Formula  Method  Result  experimental value
1T-TiSe2  DFT-PBEsol  calculated band-gap energy 0.00 eV  band gap 0.08 eV (1T, normal state (1x1x1), 300 K, ARPES)
FeSi-type RuGe  r²SCAN+rVV10  bulk modulus 195 GPa  -